DFT results

Crystal  Symmetry  Method  Calculated density [g/cm³]  Mean nearest-neighbour distance [Å]  Lattice constant a [Å]  c-axis length [Å]  Average of the 12 shortest interatomic distances from the V site [Å]  measured
Pt-V compound PtV  P4/mmm  DFT-PBEsol  14.77  2.672  2.672  3.874  2.695  a = 2.694, c = 3.88 Å (diffraction)